PdRb₂F₃Cl (Amm2), +2.25% shear strain between [001] and [010] by HSE06 → computed band gap 3.72 eV
SbAlO₃ (Pm3̄m) by GW (G0W0 from HSE06) → computed smallest direct gap 1.897 eV
Co2Ni3Ag (P4/mmm), +1.5% biaxial strain in the (001) plane, other dimensions held by PBEsol → computed band gap 0.00 eV
cubic ZrO₂ by WC → computed band gap 3.30 eV; vs measured: band gap = 5.8 eV (cubic fluorite, indirect)
HfCo2Ga (Fm-3m), -3% uniaxial strain along [111] by r²SCAN → lattice constant a 5.960 Å, density 11.50 g/cm³, mean distance to the nearest neighbour 2.506 Å, shortest distance from Co to its first shell of neighbours 2.498 Å, longest distance from Co to its first shell of neighbours 2.608 Å, mean transverse strain 0.788 %; vs measured: unstrained HfCo2Ga (Fm-3m): a = 6.032 Å
VLiTe₂ (P6₃/mmc) by HSE06 (remark: without LO-TO splitting) → top optical phonon 346 cm-1
TaZnRhAl (F-43m) by r2SCAN+SOC → density of states within about 0.2 eV of the Fermi level 0.542 states/eV per atom, mean Fermi velocity 3.813 10⁵ m/s
GaB₄N₄Sb (Imm2) by r2SCAN+SOC → energy of formation -0.21 eV/atom
Zn4SbPN6 (Cm) by MACE-MPA-0 (machine-learned potential) → shear modulus (Hill average) 66.49 GPa, Young's modulus (Hill average) 172.3 GPa, Poisson's ratio (Hill average) 0.295, longitudinal speed of sound in a polycrystal 6.352 km/s, transverse speed of sound in a polycrystal 3.422 km/s, elastic Debye temperature 494.8 K
SnFeMn₂ (F4̄3m) by PBEsol (remark: doubtful) → volume 13.0 Å³/atom
Ni₃N (P6̄m2), on the lattice of Mn3N by PBEsol+SOC → density of states within about 0.2 eV of the Fermi level 0.858 states/eV per atom, largest spin moment on one atom 0.477 μB, largest orbital moment on one atom, in size 0.052 μB
Hf₂N₂S (Immm), -1.2% uniaxial strain along [010] by r²SCAN → volume 16.4 Å³/atom
orthorhombic PbBaO₃ by vdW-DF-cx → energy of formation -1.93 eV/atom
Mo₂NbTaP₄ (Pmm2) by r²SCAN → density of states within about 0.2 eV of the Fermi level 0.412 states/eV per atom
SnBe₂GeAs₄ (I4̄), +1% biaxial strain in the (001) plane by HSE06 → lowest optical phonon at the zone centre (negative if imaginary) 94.07 cm⁻¹
ZrHf2B6 (P6/mmm) by PBEsol → elastic constant C33 459.0 GPa, elastic constant C44 275.0 GPa, Poisson's ratio (Hill average) 0.132, longitudinal speed of sound in a polycrystal 7.854 km/s, transverse speed of sound in a polycrystal 5.113 km/s, elastic Debye temperature 778.6 K
PtCl₃I (C2/m) by HSE06+D3(BJ) → computed smallest direct gap 1.358 eV
SnInAu (P6₃mc) by PET-OMat-S (machine-learned potential) → bulk modulus 47 GPa
Al₂GaPdLa (Imm2) by WC → density of states within about 0.2 eV of the Fermi level 0.489 states/eV per atom
CdAuNi₂ (P4/mmm), +0.5% uniaxial strain along [100] by WC → density of states within about 0.2 eV of the Fermi level 0.996 states/eV per atom, mean Fermi velocity 2.844 10⁵ m/s
Pd₄Te₃Se₅ (P3m1) by mBEEF → density of states within about 0.4 eV of the Fermi level 0.393 states/eV per atom
Pt₃V (Pm3̄m), +1.5% uniaxial strain along [001] by HSE06 → computed band gap 0.00 eV
Rh₃V (Pm3̄m), +1.5% uniaxial strain along [111], other dimensions held by r²SCAN → lowest optical phonon at the zone centre (negative if imaginary) 98.60 cm⁻¹
InFrTe₂ (P6₃/mmc), on the lattice of FrLuTe2 by r2SCANh → computed smallest direct gap 1.382 eV
BiBa₂KO₅ (Immm), -3% biaxial strain in the (010) plane, other dimensions held by PBEsol → mean electronic relative permittivity 4.293, long-wavelength refractive index (mean over directions) 2.072
Cs2NaRhCl6 (Fm-3m) by revTPSS (remark: doubtful: it includes the strain energy of another functional's geometry) → energy of formation -1.48 eV/atom
zircon-type HfSiO₄, +1.5% biaxial strain in the (001) plane by r²SCAN → volume 11.0 Å³/atom; vs measured: unstrained HfSiO4 (I41/amd): volume = 10.73 Å³/atom (diffraction)
GaB₂N₂P (I4̄m2), +2.4% biaxial strain in the (001) plane by PET-OMat-S (machine-learned potential) → lowest optical phonon at the zone centre (negative if imaginary) 195.2 cm⁻¹
Al₃In₂P₄Sb (Cm) by SCAN → computed band gap 1.40 eV
ScCuO₂ (Pna2₁), on the lattice of CuGaO2 by HSE06 → computed smallest direct gap 2.894 eV; vs measured: unstrained ScCuO2 (3-layer polytype, R-3m): optical gap = 3.88 eV (powder, UV-vis absorption spectra)
SO2 (P212121), +3% shear strain between [001] and [010] by HSE06+D3 → mean distance to the nearest neighbour 1.423 Å, shortest distance from S to its first shell of neighbours 1.422 Å, longest distance from S to its first shell of neighbours 1.425 Å
Sn2Pb3Si3 (Cmm2), -0.5% biaxial strain in the (001) plane by PBEsol → volume 30.5 Å³/atom